Computed values

1. HCrO₂ (Pc), manganese at the chromium position (MnCr), 1 in 12: hybrid DFT (HSE06) (remark: doubtful) theoretical largest gap near E_F 2.596 eV; vs experimental value: HCrO2 (phase not stated): optical gap 3.0 eV (n-type inner layer of passive film on Cr, pH 8.5 buffer, photocurrent spectroscopy)
2. GaAl3Sb4 (Pmm2), neutral Al vacancy (site 1 of 2), 32-atom cell: hybrid DFT (HSE06) (remark: doubtful: the moment doesn't fit the electron count, so bands are partly filled on this k-mesh) theoretical largest gap near E_F 0.774 eV, theoretical HOMO-LUMO gap 0.000 eV, total magnetization of the cell 0.750 μB, largest local spin magnetic moment μ_spin 0.176 μB
3. Al₂HgPo₄ (I-4): hybrid DFT (HSE06) theoretical largest gap near E_F 0.923 eV, theoretical HOMO-LUMO gap 0.923 eV
4. V₂Sr₃O₈ (R-3m), tantalum at the vanadium position (Ta(V)), 1 in 4: HISS theoretical largest gap near E_F 6.035 eV, theoretical HOMO-LUMO gap 6.035 eV; vs experimental value: undoped V2Sr3O8 (R-3m): optical gap 3.75 eV (powder, diffuse reflectance edge)
5. hexagonal MnLiBO₃, neutral missing oxygen atom (VO) (site 1 of 3), 36-atom cell: HSE12s (remark: not the ground state) theoretical largest gap near E_F 2.992 eV, theoretical HOMO-LUMO gap 2.992 eV, total magnetization of the cell 30 μB, largest local spin magnetic moment μ_spin 4.403 μB
6. Cs2Al2P2O9 (P-1), Ga substituting for Al, 1 in 4: hybrid DFT (HSE06) theoretical largest gap near E_F 6.509 eV, theoretical HOMO-LUMO gap 6.509 eV
7. AuSr₂Sb (Fm-3m), neutral missing gold atom (VAu), 32-atom cell: hybrid DFT (HSE06) (remark: doubtful) theoretical largest gap near E_F 0.359 eV, total magnetization of the cell 1 μB
8. InAg₂BSe₄ (I-4), thallium at the indium position (TlIn), 1 in 4: r2SCANh theoretical largest gap near E_F 1.296 eV, theoretical HOMO-LUMO gap 1.296 eV
9. chalcopyrite CuInS2 (I-42d): hybrid DFT (HSE06) theoretical largest gap near E_F 1.241 eV, theoretical HOMO-LUMO gap 1.241 eV; vs experimental value: band gap 1.5 eV (chalcopyrite)
10. InCuSrSe₃ (P2₁/m), neutral missing copper atom (VCu), 24-atom cell: DD-RSH-CAM theoretical largest gap near E_F 1.171 eV, theoretical HOMO-LUMO gap 0.000 eV
11. CuCo₃Mg₂O₈ (R3m): hybrid DFT (HSE06) theoretical largest gap near E_F 2.013 eV, theoretical HOMO-LUMO gap 1.076 eV, largest local spin magnetic moment μ_spin 0.804 μB
12. Ga₆P₄AsSb (Pm): TASK theoretical largest gap near E_F 1.224 eV, theoretical HOMO-LUMO gap 1.224 eV